Computed values

trigonal V2SiMoC4 (space group P3m1, #156); PET-MAD-S 1.6 (machine-learned potential); lowest zone-center optical phonon frequency (negative if imaginary): 82.55 cm^-1
HgMg3Te4 (space group P-43m); r²SCAN; static dielectric constant ε_0: 10
spinel ZnGa2O4 (space group Fd-3m, #227), under uniaxial strain of +1.5% in the [110] direction; HSE; computed electronic band gap: 4.3 eV
monoclinic Cu2In intermetallic (space group C2/c, #15); r²SCAN; minimum first-shell distance around In: 2.674 angstrom; first-shell In bond distance (max.): 2.925 angstrom
SrPt5 (space group P6/mmm), +2.4% biaxial strain in the (10-10) plane, other dimensions held; GGA-PBEsol; DOS within ~0.2 eV of E_F: 0.649 states/eV per atom; elastic strain energy: 27.35 meV atom⁻¹; average in-plane stress (tensile positive): 9.354 GPa
tetragonal WRh intermetallic (space group P4/mmm, #123); GGA-PBEsol; DOS within ~0.2 eV of E_F: 0.483 states/eV per atom; average electron speed at the Fermi level: 7.339 10⁵ m/s; modulus of rigidity (Hill average): 170.4 GPa; aggregate Young's modulus Y (VRH): 435.0 GPa; elastic stiffness c11: 651.3 GPa; elastic stiffness c12: 107.0 GPa
MgScB4 (space group Pmmm), 1 + 1 superlattice; LDA; formation energy: -0.5 eV per atom
cubic Ba2LuPO6 (space group Fm-3m, #225); r²SCAN; a: 7.961 angstrom; ρ: 7.590 g/cm³; ⟨d_NN⟩: 2.017 angstrom; minimum first-shell distance around Ba: 2.824 angstrom; first-shell Ba bond distance (max.): 2.824 angstrom
Tl6MoO12 (space group R-3); GGA-PBEsol; m_h* (harmonic average over directions): 3.196 m_e; modulus of rigidity (Hill average): 37.11 GPa; aggregate Young's modulus Y (VRH): 101.8 GPa; elastic stiffness c11: 178.7 GPa; elastic stiffness c12: 109.3 GPa
trigonal indium gallium arsenide (InGaAs2) (space group P3m1, #156); M06-SX; computed electronic band gap: 0.5 eV; vs experimental value: Ga0.5In0.5As (alloy, F-43m): band gap = 0.72 eV (polycrystal, 300 K, direct, n = 5e16 to 2.5e18 cm-3, photoconductivity)
rhombohedral Al2PSb (space group R3m, #160), pressurized to 2 GPa; GLLB-SC; computed electronic band gap: 1.1 eV
tetragonal AgCuPS4 (space group I-4, #82), -4.5% isotropic strain within the (001) plane; LDA; DOS within ~0.2 eV of E_F: 0.840 states/eV per atom; elastic strain energy: 2.866 meV atom⁻¹; average in-plane stress (tensile positive): -0.265 GPa
Sc4S4TeSe (space group Imm2); r²SCAN; lowest zone-center optical phonon frequency (negative if imaginary): -33.42 cm^-1; average ε_∞: 4.846; static refractive index n(0) averaged over directions: 2.201
tetragonal Ga2MoWO8F2 (space group P-4m2, #115), under uniaxial strain of +1.6% in the [100] direction; r2SCAN+D3(BJ); cell volume per atom: 13 Å³/atom
monoclinic Ca4NiPt3Ga2 intermetallic (space group Cm, #8); HSE; computed electronic band gap: 0.0 eV
AgAlS2 (space group P3m1), +1.5% biaxial strain in the (0001) plane; r²SCAN; cell volume per atom: 19 Å³/atom; vs experimental value: unstrained AgAlS2 (P3m1): volume = 18.14 Å³/atom (diffraction)
hexagonal WTaRu6 intermetallic (space group P-6m2, #187); HSEsol; computed electronic band gap: 0.0 eV
tetragonal rubidium sodium indium fluoride (Rb2NaInF6) (space group I4/m, #87), +3.6% isotropic strain within the (110) plane; r²SCAN; cell volume per atom: 17 Å³/atom
orthorhombic magnesium carbide (Mg2C3) (space group Pnnm, #58); GGA-PBEsol; average ε_∞: 5.637; static refractive index n(0) averaged over directions: 2.374
rhombohedral In2Al3Sb4As (space group R3m, #160); PET-OMAD-S (machine-learned potential); cell volume per atom: 30 Å³/atom
monoclinic tin lead germanide (SnPbGe4) (space group Cm, #8); LDA; cell volume per atom: 26 Å³/atom
hexagonal tantalum titanium boride (TaTiB4) (space group P6/mmm, #191); GGA-PBEsol; DOS within ~0.2 eV of E_F: 0.228 states/eV per atom; Drude ħω_p (rms average over x, y and z): 7.043 eV; in-plane Drude plasma frequency: 6.999 eV; Drude plasma energy ħω_p along the c axis: 7.128 eV; directionally averaged resistivity–mean free path product: 8.498 10⁻¹⁶ Ω m²; basal-plane ρλ: 8.654 10⁻¹⁶ Ω m²
PbO2 (space group I4/m), -1.5% uniaxial strain along [110]; HSE; computed electronic band gap: 1.5 eV; vs experimental value: unstrained PbO2 (β, P42/mnm): optical gap = 1.7 eV
CsRbK2ZnSb2 (space group R3m), on the lattice of CsRbK2ZnAs2; PBEsol+U; computed electronic band gap: 1.0 eV
orthorhombic VWAgPt intermetallic (space group Pmmm, #47); HSE; transverse wave speed c_T in a polycrystalline solid: 2.361 km s⁻¹; Debye temperature derived from elastic moduli: 320.3 K
rhombohedral scandium indium nitride (ScInN2) (space group R-3m, #166), pressurized to 3 GPa; r²SCAN; cell volume per atom: 12 Å³/atom
SrLiZn (space group P4/nmm); GGA-PBEsol; formation energy: -0.1 eV per atom
tetragonal Hf2NbBi intermetallic (space group P4/mmm, #123); GGA-PBEsol; elastic stiffness c13: 81.24 GPa; elastic stiffness c33: 201.7 GPa; elastic stiffness c44: 67.26 GPa; Poisson's ratio from the Hill-averaged bulk and shear moduli: 0.281; polycrystalline longitudinal elastic wave velocity v_l: 4.022 km s⁻¹; transverse wave speed c_T in a polycrystalline solid: 2.218 km s⁻¹
cubic Ba2MgSbO6 (space group Fm-3m, #225); vdW-DF2; lowest zone-center optical phonon frequency (negative if imaginary): 116.1 cm^-1
rhombohedral Hf3W2 intermetallic (space group R-3m, #166); r²SCAN; DOS within ~0.2 eV of E_F: 0.686 states/eV per atom
triclinic cesium tin sulfide (CsSnS3) (space group P-1, #2); GGA-PBEsol; static dielectric constant ε_0: 10
monoclinic Cu2SbPS8 (space group C2, #5); r2SCAN+D4; formation energy: -0.2 eV per atom